First-principles data

1. hexagonal RuAu2Te3 (P63/mmc): r²SCAN+rVV10 volume per atom 27 Å³ per atom
2. monoclinic ZrHfFeS5 (P2/c): r²SCAN+rVV10 formation energy -1.5 eV per atom
3. monoclinic Sc4B3Bi (C2/m): DFT-r2SCAN theoretical density 5.17 g/cm³, decomposition energy (negative if stable) 105 meV/atom, cohesive energy per atom 5.27 eV per atom, DOS at the Fermi level 0.38 per eV per atom
4. trigonal FeMgCuO3 (P3m1): r²SCAN+U theoretical density 4.56 g/cm³, decomposition energy (negative if stable) 81 meV/atom
5. Li2Ba2O3 (I4/mmm): DFT-r2SCAN magnetization M 0.0 μB/atom
6. orthorhombic Mn2Cr2TiHf (Imm2), double counting: fixed, bands: pbesol, kelvin: 600: PBEsol+DMFT at 600 K with a fixed double counting, paramagnetic band gap of the paramagnetic state from DMFT 0.0 eV, mass enhancement m*/m from DFT+DMFT 1.60, linear specific-heat coefficient γ (DMFT, per f.u.) 26.2 mJ/(mol K²), largest PM-state long-lived site magnetic moment along one axis calculated with DMFT 0.71 μ_B, max. local √⟨m_z²⟩ (DMFT) 2.22 μ_B
7. cubic BeIr2Fe(110) (Fm-3m): DFT-r2SCAN vacuum work function 5.0 eV
8. rhombohedral MnTi15C10 (R3m): DFT-r2SCAN formation energy -0.8 eV per atom
9. triclinic TiCrPt2O6 (P-1): r²SCAN+U (remark: the magnetic order is undecided) magnetization M 0.0 μB/atom
10. rhombohedral chromic oxide (R32): r²SCAN+U volume per atom 10 Å³ per atom; vs observed: Cr2O3 (R-3c): volume 9.62 Å³/atom (diffraction)
11. IrN2O7 (P1): r²SCAN+rVV10 formation energy -0.4 eV per atom
12. trigonal VTi2Li2N5 (P-3m1): DFT-r2SCAN volume per atom 10 Å³ per atom
13. monoclinic RuMnSi2 (P21): DFT-r2SCAN theoretical density 6.94 g/cm³, decomposition energy (negative if stable) 33 meV/atom, cohesive energy per atom 5.21 eV per atom, DOS at the Fermi level 0.22 per eV per atom
14. orthorhombic barium silicide: r²SCAN+rVV10 theoretical density 3.70 g/cm³, decomposition energy (negative if stable) -20 meV/atom, cohesive energy per atom 4.42 eV per atom; vs observed: density 3.54 g/cm³ (orthorhombic BaSi2 type)
15. monoclinic Al2ZnB2ON4 (P21): DFT-r2SCAN decomposition energy (negative if stable) 56 meV/atom
16. Mg3HfO5 (C2/m), no spin: DFT-r2SCAN formation energy -3.1 eV per atom